Computed values

At the r2SCAN level, gamma-P3N5 shows a bulk modulus of 146 GPa. Measurements on it find a bulk modulus of 116 GPa (powder, synchrotron XRD in a diamond anvil cell to 32.6 GPa).